[HSE06@PBE] MgGeO₃ ilmenite(0001) slab, film thickness 9.3 Å: theoretical direct gap Eg,dir = 5.399 eV; vs measured: bulk MgGeO3 (Pbca): optical gap 5.68 eV (polycrystal, 295 K, diffuse reflectance)
[HSE06] F1 Li4 N1(001) slab in I4₁/a, film thickness 4.9 Å: theoretical direct gap Eg,dir = 1.515 eV
[HSE06@PBE] Ba2 O1 S1 in P3m1: theoretical direct gap Eg,dir = 3.753 eV
[PBE0] Al3 Ga2 N6 Sc1(010) slab in C2/m, film thickness 13.4 Å: theoretical direct gap Eg,dir = 2.198 eV
[HSE06@PBE] Al1 N1(101̄0) slab, film thickness 21.4 Å: theoretical direct gap Eg,dir = 4.210 eV; vs measured: bulk Al1 N1 (wurtzite, P63mc): band gap 6.2 eV (298 K)
[HSE06@PBE] ordered Ge₀.₅Si₀.₅O₂(100) slab in P2₁, film thickness 13.2 Å: theoretical direct gap Eg,dir = 2.853 eV
[HSE06] rhombohedral BN, isolated sheet, 1 monolayer: theoretical direct gap Eg,dir = 6.090 eV; vs measured: BN (hexagonal (h-BN), P63/mmc): smallest direct gap 6.45 eV (film, doped, 300 K, photocurrent excitation spectroscopy)
[HSE06] 2H-GaS: theoretical direct gap Eg,dir = 2.593 eV; vs measured: smallest direct gap 2.83 eV (single crystal, 298 K, E0 reflection peak at zone centre, possibly excitonic, same for both polarizations)
[PBE+D3(BJ)] O4 Sn3 Zn1 in Pmm2, isolated sheet, 3 layers thick: theoretical direct gap Eg,dir = 1.379 eV
[HSE06] hexagonal LaCl₃: theoretical direct gap Eg,dir = 5.808 eV; vs measured: band gap 7.0 eV
[PBE] Cl2 Hg3 O2(001) slab in P2₁/c, film thickness 6.4 Å (remark: doubtful: the cells may differ in a second way, such as a distortion that only some of them made, so their differences needn't come from the stated change): theoretical direct gap Eg,dir = 2.206 eV
[B3LYP+D4] As1 In6 P2 Sb3(101̄0) slab in P31m, film thickness 20.1 Å (remark: doubtful: the step to a band edge, which was taken from another method's bands, may not hold here): theoretical direct gap Eg,dir = 0.760 eV
[HSEsol] ordered Mg₀.₂Zn₀.₈O(100) slab in C2/m, film thickness 17.4 Å: theoretical direct gap Eg,dir = 1.176 eV; vs measured: Mg0.2Zn0.8O (alloy, Fm-3m): smallest direct gap 4.73 eV (film, abstract says band gap)
[vdW-DF] O5 Ta2 in Pmmn: theoretical direct gap Eg,dir = 2.904 eV; vs measured: O5 Ta2 (Amm2): band gap 4.0 eV (powder, diffuse reflectance)
[HSE06@PBE] C2 Cs2 Pt1(112̄0) slab in P3̄m1, film thickness 11.5 Å: theoretical direct gap Eg,dir = 1.895 eV
[HSE06@PBE] S1 Te8(100) slab in C2, film thickness 3.7 Å: theoretical direct gap Eg,dir = 1.870 eV
[PBE0@PBE] WSSe in P-3m1, sheet, 3 layers: theoretical direct gap Eg,dir = 2.887 eV; vs measured: WSSe (alloy, P63/mmc): optical gap 1.77 eV (1 layer, micro-photoluminescence peak)
[PBE] In1 Na1 Te2 in I4/mcm: theoretical direct gap Eg,dir = 0.762 eV
[r²SCAN] ordered Ga₀.₇₅Al₀.₂₅As in P3m1: theoretical direct gap Eg,dir = 1.081 eV; vs measured: Ga0.75Al0.25As (alloy, F-43m): band gap 1.81 eV (film, 300 K, direct, reflectivity)
[PBE] As1 In2 N1(112̄0) slab in P3m1, film thickness 5.9 Å: theoretical direct gap Eg,dir = 0.545 eV
[PBE0@PBE] MgSn2O3 in P21/m, (010) surface, 4.0 Å film: theoretical direct gap Eg,dir = 4.187 eV
[RPBE+D3] Al3 As1 In3 P3 Sb2(101̄0) slab in P31m, film thickness 12.6 Å: theoretical direct gap Eg,dir = 1.019 eV
[HSE06@PBE] MoSeTe in R3m, sheet, 3 layers: theoretical direct gap Eg,dir = 0.738 eV
[HSE03] TlBiTe2 in R-3m, (10-10) surface, 7.9 Å film (remark: doubtful: the step to a band edge, which was taken from another method's bands, may not hold here): theoretical direct gap Eg,dir = 0.397 eV